- L10 NiFe [P4/mmm], (101) surface, 8.1 Å film: PBEsol net magnetic moment μ 1.66 μB/atom
- 4H-tin disulfide [P6₃mc, hexagonal], 2D sheet, 3-layer slab: HSE06@PBE calculated band gap Eg 2.12 eV; vs experimental value: bulk SnS2 (4-layer polytype, P63mc): band gap = 2.22 eV (optical absorption)
- ScAlGa₆O₁₂ [P1, triclinic], neutral oxygen vacancy (site 3 of 12), relative to the pure elements, supercell of 40 atoms: RPBE (remark: doubtful: it includes the strain energy of another functional's geometry) ΔEf 3.35 eV
- tetragonal SiS2 [I-42d], (110) surface, 7.8 Å film: PBEsol conduction band minimum below the vacuum level 4.43 eV
- InGa₂Al₂As₅ [Cm, monoclinic], neutral aluminum vacancy (site 1 of 2), relative to the pure elements, supercell of 30 atoms: LAK (remark: doubtful: it includes the strain energy of another functional's geometry) ΔEf 4.26 eV
- ordered AgMg₁.₅Zn₀.₅ [P6₃/mmc, hexagonal]: LDA E_form 0.06 eV per atom
- ordered Ge₀.₅Si₂.₅N₄ [Pm, monoclinic], indium atom occupying a silicon lattice site (site 4 of 5), 1 of 10 replaced: PBEsol substitution energy 6.27 eV
- SrY2B2O7 [R32]: PBEsol E_form -3.01 eV per atom
- ordered EuSe₀.₂₅S₀.₇₅ [Pm3̄m, cubic]: PBE maximum local spin moment 7.054 Bohr magnetons
- NbSiAs [P4/nmm, tetragonal], vanadium atom occupying a niobium lattice site, 1 of 8 replaced: PET-OMat-S (machine-learned potential) substitution energy 0.64 eV
- Hf₂TiC₃ [P3̄m1, trigonal], (101̄0) facet, t_film = 11.1 Å: r2SCAN work function Φ 3.59 eV
- Sn2S3Se [Pmn21], sheet, 1 layer: PBE+D3(BJ) cleavage energy Ecl 0.33 J m-2
- GaAlB₂N₄ [P3m1, trigonal], (112̄0) facet, t_film = 7.2 Å: PBE0@PBE IP 6.30 eV
- LaRu₂Si₂ [I4/mmm, tetragonal], neutral lanthanum vacancy, relative to the pure elements, supercell of 25 atoms: rev-vdW-DF2 (remark: doubtful: it includes the strain energy of another functional's geometry) ΔEf 4.96 eV
- GaAlSbAs [R3m, rhombohedral], (112̄0) facet, t_film = 8.3 Å: HSEsol conduction band minimum below the vacuum level 3.90 eV
- Ni5Au7AgIn3 [Amm2], Ga substituting for In (next to 10 Au and 2 Ni), 1 in 6: PBEsol substitution energy -0.01 eV
- ordered In₀.₂₅Ga₀.₇₅Sb [P4̄3m, cubic], neutral lithium interstitial, relative to the pure elements, supercell of 32 atoms: r2SCAN (remark: doubtful: it includes the strain energy of another functional's geometry) ΔEf -0.57 eV
- Ba₂ZrTiO₆ [Fm3̄m, cubic]: rigid-ion Morse (force field) (remark: doubtful: the cell and its end members may not have kept one structure) mixing enthalpy with respect to Pm3̄m BaZrO₃ and Pm3̄m BaTiO₃ -9.633 meV atom⁻¹
- alpha-trititanium pentoxide, (001) facet, t_film = 9.9 Å: PBE net magnetic moment μ 0.03 μB/atom
- BiSbSeTe₂, 2D sheet: PBE (remark: doubtful) conduction band minimum below the vacuum level 4.45 eV
- Cs₄BiNbBr₉Cl₃ [Cm, monoclinic]: PBE harmonic average of the effective mass of holes over crystal directions 2.442 mₑ, mixing enthalpy with respect to R3̄m Cs₄BiNbBr₁₂ and R3̄m Cs₄BiNbCl₁₂ 4.201 meV atom⁻¹
- PdNiSi [P31m, trigonal]: optB88-vdW DOS near EF (about ±0.4 eV) 0.235 states/eV per atom
- In₂GaAs₃ [P3m1, trigonal], (112̄0) facet, t_film = 8.6 Å: r2SCAN+D3(BJ) calculated minimum direct energy gap 1.173 eV
- SrAlGe [P6̄m2, hexagonal]: r2SCAN DOS near EF (about ±0.4 eV) 0.366 states/eV per atom